Calculated properties

* Al1 N2 Y1 (space group Pna21): LDA calculated maximum bandgap in the neighbourhood of the Fermi energy 2.288 eV, calculated energy of the lowest unoccupied state relative to the highest occupied state 2.288 eV
* Cu4 Mn1 S7 Si2 (space group P1): HSE06 calculated maximum bandgap in the neighbourhood of the Fermi energy 2.562 eV, calculated energy of the lowest unoccupied state relative to the highest occupied state 2.562 eV, maximum local spin moment 4.462 μB
* Cd1 Ga13 N4 P10 (space group C2): r2SCAN+D3(BJ)-ATM calculated maximum bandgap in the neighbourhood of the Fermi energy 0.420 eV, calculated energy of the lowest unoccupied state relative to the highest occupied state 0.000 eV
* alpha-AgGaO2 (space group R-3m): HLE16 calculated maximum bandgap in the neighbourhood of the Fermi energy 1.749 eV, calculated energy of the lowest unoccupied state relative to the highest occupied state 1.749 eV; vs experimental value: band gap = 2.38 eV (α, delafossite)
* F6 Ra1 Sr2 (space group I4/mmm), neutral vacant Ra site, supercell size: 36 atoms: PBEsol calculated maximum bandgap in the neighbourhood of the Fermi energy 6.296 eV, calculated energy of the lowest unoccupied state relative to the highest occupied state 0.000 eV
* cubic CaSiO3 perovskite (space group Pm-3m), Pd substitutional on Ca, doped with 25% palladium: HSE06 (remark: doubtful: the cells may differ in a second way, such as a distortion that only some of them made, so their differences needn't come from the stated change) calculated maximum bandgap in the neighbourhood of the Fermi energy 2.750 eV, calculated energy of the lowest unoccupied state relative to the highest occupied state 2.750 eV
* Cu3 S2 Te2 V1 (space group Cmm2), neutral vanadium-on-Te antisite defect, supercell size: 32 atoms: PBEsol (remark: doubtful) calculated maximum bandgap in the neighbourhood of the Fermi energy 0.206 eV
* Sb2AsS2 (space group C2/m): HSE06+D3 calculated maximum bandgap in the neighbourhood of the Fermi energy 0.585 eV, calculated energy of the lowest unoccupied state relative to the highest occupied state 0.585 eV
* C1 Mg1 N2 (space group R-3m): r2SCAN calculated maximum bandgap in the neighbourhood of the Fermi energy 4.221 eV, calculated energy of the lowest unoccupied state relative to the highest occupied state 4.221 eV
* Ga3NP2 (space group R3): HSE06 calculated maximum bandgap in the neighbourhood of the Fermi energy 0.315 eV, calculated energy of the lowest unoccupied state relative to the highest occupied state 0.315 eV
* Bi2 Cs3 K2 Rb1 (space group P3m1): B3LYP calculated maximum bandgap in the neighbourhood of the Fermi energy 0.874 eV, calculated energy of the lowest unoccupied state relative to the highest occupied state 0.874 eV
* Gd2Ti2O7 (space group Fd-3m), Sc substituting for Ti, 1 in 8: M05-2X (remark: doubtful: the k-mesh, or the interpolation on it, may be too coarse) calculated maximum bandgap in the neighbourhood of the Fermi energy 6.442 eV, calculated energy of the lowest unoccupied state relative to the highest occupied state 0.000 eV; vs experimental value: undoped Gd2Ti2O7 (cubic pyrochlore, Fd-3m): band gap = 3.5 eV
* Cl1 O1 Tb1 (space group P4/nmm): HISS calculated maximum bandgap in the neighbourhood of the Fermi energy 3.583 eV, calculated energy of the lowest unoccupied state relative to the highest occupied state 0.000 eV, maximum local spin moment 5.891 μB
* Bi1 Br6 Cs1 Ge1 (space group P312), Te substitutional on Br, 1-in-18 replacement: B3PW91 calculated maximum bandgap in the neighbourhood of the Fermi energy 1.881 eV, calculated energy of the lowest unoccupied state relative to the highest occupied state 1.742 eV, total spin moment per cell 1 μB, maximum local spin moment 0.545 μB
* La2Hf3O9 (space group I23), In substituting for Hf, 1 in 6: GW (G₀W₀@r2SCAN) (remark: doubtful) calculated maximum bandgap in the neighbourhood of the Fermi energy 2.043 eV
* O2 Si1 (space group Ibam), Sn substitutional on Si (site 2 of 2), 1-in-12 replacement: PBEsol calculated maximum bandgap in the neighbourhood of the Fermi energy 4.104 eV, calculated energy of the lowest unoccupied state relative to the highest occupied state 4.104 eV; vs experimental value: undoped O2 Si1 (amorphous): band gap = 9.1 eV
* Mn2 Na3 O6 Sb1 (space group C2/m), neutral vacant Sb site, supercell size: 48 atoms: HISS calculated maximum bandgap in the neighbourhood of the Fermi energy 3.243 eV, calculated energy of the lowest unoccupied state relative to the highest occupied state 3.243 eV, total spin moment per cell 1 μB, maximum local spin moment 4.467 μB
* In4 N1 P3 (space group Pmm2): HSE06 calculated maximum bandgap in the neighbourhood of the Fermi energy 0.224 eV, calculated energy of the lowest unoccupied state relative to the highest occupied state 0.224 eV
* Ba2 F2 Ge1 Te2 (space group P-4m2): r2SCANh calculated maximum bandgap in the neighbourhood of the Fermi energy 1.251 eV, calculated energy of the lowest unoccupied state relative to the highest occupied state 1.251 eV
* monoclinic InVO4 (space group C2/m), Zr substitutional on In (site 2 of 2), 1-in-4 replacement: r2SCAN calculated maximum bandgap in the neighbourhood of the Fermi energy 2.805 eV, calculated energy of the lowest unoccupied state relative to the highest occupied state 0.023 eV
* beta-MgMoO4 (space group C2/m), In substitutional on Mg (site 1 of 2), 1-in-4 replacement: HSE06 calculated maximum bandgap in the neighbourhood of the Fermi energy 3.762 eV, calculated energy of the lowest unoccupied state relative to the highest occupied state 0.298 eV, total spin moment per cell 1 μB, maximum local spin moment 0.414 μB; vs experimental value: MgMoO4 (C2/m): optical gap = 4.97 eV (the energy at which the edge's Urbach tails converge, from 100 to 500 K, by optical absorption, on a single crystal)
* ZrSiO4 (space group I41/amd), Sb substituting for Zr, 1 in 8: GW (G₀W₀@r2SCAN) calculated maximum bandgap in the neighbourhood of the Fermi energy 2.510 eV, calculated energy of the lowest unoccupied state relative to the highest occupied state 1.859 eV; vs experimental value: undoped ZrSiO4 (body-centred tetragonal, I41/amd): band gap = 6.5 eV (approximate experimental value)
* K4Cu8Nb4TeSe15 (space group Cm): HSE06 calculated maximum bandgap in the neighbourhood of the Fermi energy 2.269 eV, calculated energy of the lowest unoccupied state relative to the highest occupied state 2.269 eV
* Ge1 S2 (space group Fdd2), B substitutional on Ge (site 1 of 2), 1-in-12 replacement: ωB97X (remark: doubtful) calculated maximum bandgap in the neighbourhood of the Fermi energy 6.756 eV, calculated energy of the lowest unoccupied state relative to the highest occupied state 6.756 eV; vs experimental value: undoped Ge1 S2 (phase not stated): band gap = 3.4 eV
* As4 Ga2 Mg1 Sn1 (space group I-42m): r2SCAN calculated maximum bandgap in the neighbourhood of the Fermi energy 0.771 eV, calculated energy of the lowest unoccupied state relative to the highest occupied state 0.771 eV
* Ba4 Br1 Sb1 Se2 (space group I4/mmm): LC-ωPBE calculated maximum bandgap in the neighbourhood of the Fermi energy 5.691 eV, calculated energy of the lowest unoccupied state relative to the highest occupied state 5.691 eV
* Ge1 Se2 (space group C2/m), Bi substitutional on Se, 1-in-24 replacement: r2SCAN+D3(BJ) calculated maximum bandgap in the neighbourhood of the Fermi energy 0.860 eV, calculated energy of the lowest unoccupied state relative to the highest occupied state 0.000 eV; vs experimental value: undoped Ge1 Se2 (amorphous): optical gap = 2.2 eV (optical absorption)
* Ag2 Mg1 S1 Se3 Si1 (space group Cm), Br substitutional on Se (site 1 of 2), 1-in-12 replacement: r2SCAN+D3(BJ)-ATM calculated maximum bandgap in the neighbourhood of the Fermi energy 0.574 eV, calculated energy of the lowest unoccupied state relative to the highest occupied state 0.574 eV
* Mg3ZnO4 (space group P-43m), Cu substituting for Zn, 1 in 4: HSE06 (remark: doubtful: the run may have ended in a false, metastable or unconverged electronic or spin state) calculated maximum bandgap in the neighbourhood of the Fermi energy 2.204 eV, calculated energy of the lowest unoccupied state relative to the highest occupied state 1.031 eV
* Ge1 Si5 (space group P2/c): r2SCAN calculated maximum bandgap in the neighbourhood of the Fermi energy 0.706 eV, calculated energy of the lowest unoccupied state relative to the highest occupied state 0.706 eV
* Ge1 La2 Mg1 O6 (space group R-3): r2SCANh calculated maximum bandgap in the neighbourhood of the Fermi energy 5.798 eV, calculated energy of the lowest unoccupied state relative to the highest occupied state 5.798 eV
* Ca2 O6 Te1 Zn1 (space group R3): HSE06 calculated maximum bandgap in the neighbourhood of the Fermi energy 3.922 eV, calculated energy of the lowest unoccupied state relative to the highest occupied state 3.922 eV